At the r2SCAN level, tetragonal Ag2InBS4 (space group I-4) shows a density of 4.82 g/cm³, an energy above competing phases of 23 meV/atom and a cohesive energy of 3.72 eV/atom. At the r²SCAN+U, with HSE06's ε∞ level, Y2VO5 (space group C2/c) shows a highest vibration at Γ, with the longitudinal shift of 880 cm⁻¹ and a largest principal refractive index of 2.00. According to r2SCAN, LiNbO3-type magnesium metastannate has a shear modulus of 99 GPa and a Young's modulus of 250 GPa. At the HSE06, on the structure from r²SCAN+rVV10 level, rhombohedral BiCuP2S6 (space group R-3) shows an electronic permittivity in HSE06 of 6.65. At the r2SCAN level, rhombohedral calcium subnitride (space group R-3m) shows a bulk modulus of 37 GPa. As measured, it has a bulk modulus of 48.9 GPa (powder, synchrotron XRD in a diamond anvil cell without pressure medium). At the HSE06 level, tetragonal ordered Mg0.2Hg0.8Te (space group I-4m2) (temperature: 300) shows a share of the heat-carrying phonons' scattering that is by four-phonon collisions at 300 K by the Boltzmann equation in HSE06 of 37.8 % and a free path beyond which half of the heat is carried at 300 K by the Boltzmann equation in HSE06 of 52.2 nm. According to r2SCAN, orthorhombic Hf4CoN2 (space group Cmcm) has a bulk modulus of 201 GPa. At the r²SCAN+U level, 4H-barium manganese trioxide shows a bulk modulus of 132 GPa. According to r2SCAN, rhombohedral thallium bismuth ditelluride (space group R-3m) has a density of 7.78 g/cm³, an energy above competing phases of -40 meV/atom and a cohesive energy of 2.58 eV/atom. In the lab, TlBiTe2 (R-3m) shows a density of 8.06 g/cm³ (rhombohedral, experimental density). At the HSE06 level, cubic ordered HgSe0.875S0.125 (space group F-43m) shows a computed band gap of 0.00 eV. According to r²SCAN, from the optical spectrum, orthorhombic SrPtSn (space group Pnma) (wavelength: 827, thickness: 10) has a plasma energy of the free electrons of 3.47 eV. According to vdW-DF-cx, tetragonal Ca3CuON2 (space group P4/mmm) has a volume of 14.6 Å³/atom. According to the Boltzmann equation for a metal (on r²SCAN's electron-phonon coupling, with PBEsol's spin-orbit correction), Sc3PtCu2 (space group P-3m1) (spin-orbit: if heavy) has a phonon-limited resistivity at 300 K of 28.50 μΩ cm, a phonon-limited resistivity at 300 K along the best direction in r2SCAN, with any correction for spin-orbit coupling of 27.96 μΩ cm, a ratio of the highest to the lowest resistivity by direction in r2SCAN, with any correction for spin-orbit coupling of 1.06, a mean free path of electrons at 300 K in r2SCAN, with any correction for spin-orbit coupling of 5.7 nm, a Drude lifetime of the electrons at 300 K in r2SCAN, with any correction for spin-orbit coupling of 10.9 fs and a resistivity at 300 K of a square wire 8 nm wide in r2SCAN, with any correction for spin-orbit coupling of 47.3 μΩ cm. At the r2SCAN level, a (10-12)-oriented surface of hexagonal HfTa2 (space group P63/mmc) shows a surface energy of 2.30 J/m2. At the r2SCAN level, HfTiN (space group Pmn21) shows a net magnetic moment of 0.00 μB/atom. At the BSE on r²SCAN level, KAg2SbS4 (space group I-42m) shows a linear dichroism of the S K edge of 0.07 Mb and a depth of the S K edge's first peak under the conduction band by the Bethe-Salpeter equation of 1.0 eV. According to PBEsol, hexagonal TaRhGa (space group P-62m) has a resistivity at 300 K of a square wire 8 nm wide of 54.8 μΩ cm. At the Boltzmann equation in r²SCAN level, monoclinic Cu2MgGeSeS3 (space group Cm) shows a share of the lattice thermal conductivity that is tunnelling between modes in r2SCAN at 300 K of 2.60 %, a ratio of the best direction's lattice thermal conductivity to the worst's at 300 K by the Boltzmann equation in r2SCAN of 1.13, a lattice thermal conductivity in its worst direction at 300 K by the Boltzmann equation in r2SCAN of 5.08 W/(m K), a mean width of the phonons, as a share of their frequency, in r2SCAN at 300 K of 2.9 % and a mean lattice thermal conductivity at 300 K by the Boltzmann equation in r2SCAN of 5.40 W/(m K). According to HSE06, cubic Sr3CdO4 (space group Pm-3m) has a computed least direct gap of 2.14 eV, a computed band gap with spin-orbit coupling of 1.86 eV, a density of 5.67 g/cm³ and an energy above competing phases of 36 meV/atom. According to rev-vdW-DF2, Ba2IrGa (space group R3m) has a density of 6.24 g/cm³, an energy above competing phases of -35 meV/atom and a states at Fermi level of 0.84 per eV per atom. According to HSE06, xenotime yttrium(III) phosphate has a computed band gap of 7.84 eV. Experiment gives YPO4 (I41/amd) an optical gap of 8.55 eV (powder, 7 K, exciton peak in VUV luminescence excitation spectrum). According to r2SCAN, orthorhombic magnesium heptaboride (space group Imma) has a shear modulus of 195 GPa and a Young's modulus of 435 GPa. According to G0W0 from r²SCAN, before the exciton, cubic LiTCB (space group P-43m) has a computed band gap by G0W0, before the exciton of 10.88 eV. At the r2SCAN level, Ti3CrAl2 (space group P-3m1) shows a volume of 15.8 Å³/atom.